First-principles data

Bi4RuBr2 (I4/m), (110) plane strained biaxially by +3%, remaining dimensions unchanged | HSE06+D3(BJ) | theoretical electronic band gap: 1.42 eV
Al7InN2Sb6 (Pmm2) | DFT-r2SCAN (remark: doubtful: it relaxed to a cell whose proportions differ from the given one's by over 8%) | volume: 23.9 A^3/atom
MnAgGa2Te4 (I-42m) | DFT-PBEsol | lowest ω_opt(Γ) (< 0 if imaginary): 39.58 cm⁻¹
ZrSn3S7Te (P3m1) | rev-vdW-DF2 | DOS within ~0.4 eV of E_F: 0.225 states/eV per atom
TiZr4C2Se (P-6m2) | MACE-MPA-0 (machine-learned potential) | G_H: 55.81 GPa | Young's modulus E in the Hill approximation: 146.9 GPa | c11: 233.0 GPa | c12: 90.11 GPa | c13: 84.01 GPa | c33: 217.2 GPa
PbSi2Ge3 (C222) | DFT-PBEsol | DOS within ~0.4 eV of E_F: 0.076 states/eV per atom | relative energy E_rel (reference: C2221 ordering): 17.16 meV per atom
Al3Ir2Nb (P4/mmm) | DFT-r2SCAN | DOS within ~0.2 eV of E_F: 0.215 states/eV per atom | G_H: 117.4 GPa | Young's modulus E in the Hill approximation: 296.0 GPa | c11: 396.9 GPa | c12: 113.4 GPa | c13: 141.3 GPa
PtRhV2 (P4/mmm) | RPA@r²SCAN | heat of formation: -0.51 eV/atom
CuAu2 (Cmcm) | PET-MAD-S 1.6 (machine-learned potential) | relative energy E_rel (reference: I4/mmm ordering): 26.08 meV per atom
Mn2AlB2 MAB phase (Cmmm), -1.2% biaxial strain in the (001) plane | DFT-r2SCAN | cell length a: 2.834 angstrom | unit-cell parameter b: 10.91 angstrom | unit-cell parameter c: 2.829 angstrom | mass per unit volume: 6.019 g/cm^3 | mean nearest-neighbour distance: 1.979 angstrom | shortest bond length from B to its first coordination sphere: 1.725 angstrom; vs experiment: Mn2AlB2 (Cmmm): a = 2.92, b = 11.061, c = 2.896 Å (powder XRD, on the paper's own axes)
C8H7BrO2 (P-1), (001) plane strained biaxially by +2%, remaining dimensions unchanged | r²SCAN+D3(BJ) (remark: doubtful) | effective mass of electrons: 6.76 m₀
AgNiPt4 (P4/mmm), nonmagnetic calculation | DFT (LDA) (remark: doubtful: it includes the strain energy of another functional's geometry) | ΔE relative to the ferromagnetic (FM) start: -25.99 meV per Ni atom